First-principles data

compound; space group; case; theory; remark; calculated minimum direct energy gap [eV]; lab value
zinc selenide (ZnSe); P4/nmm; +1.5% isotropic strain within the (001) plane; HSE06+D3(BJ); -; 2.373; unstrained ZnSe (F-43m): band gap 2.6 eV (0 K)
SiGe; P3m1; +2% isotropic strain within the (10-10) plane; PBEsol; doubtful: the gap is so narrow that the bands may be crossed or inverted; 0.527; -
cubic Ag2O; Pn-3m; +1.6% biaxial strain in the (110) plane; r2SCAN; -; 0.175; unstrained Ag2O (Pn-3m): band gap 1.2 eV
Ga3P2N; Cc; uniaxial [010] strain of -0.8%; PBE; -; 0.935; -
Li2TaNbO6; R3; -; HSE06@PBE; -; 5.477; -
rock-salt thallium(I) bromide; -; -; PBEsol0; -; 3.117; TlBr (CsCl structure, Pm-3m): smallest direct gap 3.02 eV (4.2 K, X6+ to X6-)
La3Ti2N3O4; I-4m2; -; PBEsol0; -; 2.880; -
InGaP2; Cm; -; HSE06@PBE; -; 1.859; InGaP2 (alloy, F-43m): band gap 1.9 eV (295 K)
h-boron nitride; -; uniaxial [11-20] strain of +2.4%; B3LYP; -; 5.132; BN (hexagonal (h-BN), P63/mmc): smallest direct gap 6.45 eV (film, doped, 300 K, photocurrent excitation spectroscopy)
KLaSn2O6; P4/mmm; +2% biaxial strain in the (110) plane; r2SCAN+rVV10; -; 2.522; -
KRbAu2O4; Amm2; -3% isotropic strain within the (001) plane; r2SCAN; -; 2.342; -
SnGe4Si; C2; +1.8% shear deformation between [100] and [010]; PBEsol; -; 0.372; -
In3Ga2P4As; R3m; -; LDA; -; 0.526; -
Ba3HfTi2O9; Amm2; uniaxial [001] strain of +1%; rSCAN; -; 2.997; -
antiperovskite Ca3SnO; Pm-3m; +2.25% shear deformation between [001] and [110]; HSE06; -; 0.234; -
chalcopyrite copper aluminum ditelluride; -; -; optB88-vdW; -; 1.019; band gap 2.18 eV (single crystal, 80 K, absorption edge from transmission and reflection)